Calculations on the (110) facet of rock-salt PbSe (4.4 Å film) with HSE06 yield a valence band maximum below the vacuum level of 5.23 eV.

Calculations on the Ga_Si defect (site 4 of 5) in tin silicide Sn3Si5 in P3m1, No. 156 (1 in 20) with PBEsol yield a substitutional energy of -0.02 eV.

Calculations on the S_Te[0] defect in a sheet of HfSTe (under +2% of biaxial strain in its plane, 36-atom cell, from the pure elements) with PBE yield a defect formation energy of -1.08 eV.

With PBEsol, we obtain for Zn2Sn2GeO8 in C2/m a volume of 13.0 Å³ per atom.

Calculations on the Cd_Ge defect in nickel germanide Ni2Ge in P63/mmc, No. 194 (16.7% Cd) with PBE yield a density of states N(E) averaged over approximately EF ± 0.4 eV of 0.612 states/eV per atom.

Calculations on rock-salt ScSb with RPBE (remark: doubtful: it includes the strain energy of another functional's geometry) yield an enthalpy of formation of -0.91 eV/atom. Measurements on ScSb (Fm-3m) find a formation enthalpy of -224 kJ/mol (298 K, direct synthesis calorimetry).

Calculations on TaMoCN in P3m1, No. 156 with LDA (remark: doubtful: it includes the strain energy of another functional's geometry) yield an enthalpy of formation of -0.64 eV/atom.

With r2SCAN, we obtain for SbTaSe4 in Cm, No. 8 (remark: doubtful: it includes the strain energy of another functional's geometry) an enthalpy of formation of -0.43 eV/atom.

Calculations on Y substituting for Hf in HfNbC2 in P4/mmm (1 in 8) with r2SCAN+SOC yield a density of states N(E) averaged over approximately EF ± 0.4 eV of 0.255 states/eV per atom.

Calculations on Ga4Al2P5As in Pmm2, No. 25 with PBE0 yield a theoretical maximum gap around the Fermi energy of 2.761 eV and a theoretical gap between the highest occupied and lowest unoccupied levels of 2.761 eV.

Calculations on the Va_O[0] defect (site 4 of 8) in Ga3AlGeO8 in Cm, No. 8 (26-atom cell, from the pure elements) with MACE-MPA-0 (machine-learned potential) yield a defect formation energy of 4.49 eV.

Calculations on Zn2CdHgSe4 in P-42m with PBEsol yield a volume of 25.1 Å³ per atom.

Calculations on the (11-20) facet of AlB2P3 in P3m1, No. 156 (5.1 Å film) with r2SCAN yield a work function Φ of 5.53 eV.

With PBEsol, we obtain for the (001) surface of MgGeO2 in Pnma (10.1 Å film) an E_vac − E_CBM of 3.71 eV.

Calculations on the (001) facet of intermetallic Ru2Pt in Immm, No. 71 (4.1 Å film) with r2SCAN+D3(BJ)-ATM yield a density of states N(E) averaged over approximately EF ± 0.2 eV of 1.656 states/eV per atom.

With LDA, we obtain for the P_S defect (site 6 of 6) in cadmium zinc sulfide Cd2ZnS3 in P3m1, No. 156 (16.7% P) (remark: doubtful) a total spin magnetic moment of the cell of 0.162 μB and a largest local spin magnetic moment μ_spin of 0.138 μB.

With LDA, we obtain for a sheet of Pt2STe (remark: doubtful) a work function Φ of 4.94 eV.

Calculations on an atomically thin sheet of BiSbSe3 in R3m, No. 160 (1 layer) with PBE+D3(BJ) (remark: doubtful) yield a valence band maximum below the vacuum level of 5.61 eV.

Calculations on the tin carbide SnC in R3m, No. 160 with PBE+D3(BJ) yield a density of states N(E) averaged over approximately EF ± 0.4 eV of 0.075 states/eV per atom.

Calculations on Ir4PdPtNi2Si8 in Cm with SevenNet-l3i5 (machine-learned potential) yield a compression modulus of 163 GPa.

Calculations on the (0001) facet of C40 TaSi2 (13.1 Å film) with vdW-DF2 yield a work function Φ of 4.18 eV. In the lab, TaSi2 (P6222) shows a work function of 4.71 eV (298 K).

With PBE, we obtain for the Sb_V[0] defect in SbVC2 in R3m, No. 160 (28-atom cell) a mean outward displacement of first-shell atoms from the defect site of 0.182 angstrom and a maximum host-atom displacement Δr_max of 0.199 angstrom.

With PET-OMat-S (machine-learned potential), we obtain for MgGeP2 in I-42d, No. 122 a compression modulus of 63 GPa.

With HSE06@PBE, we obtain for Cs4Sb3As3 in Cm, No. 8 a theoretical energy band gap of 0.79 eV.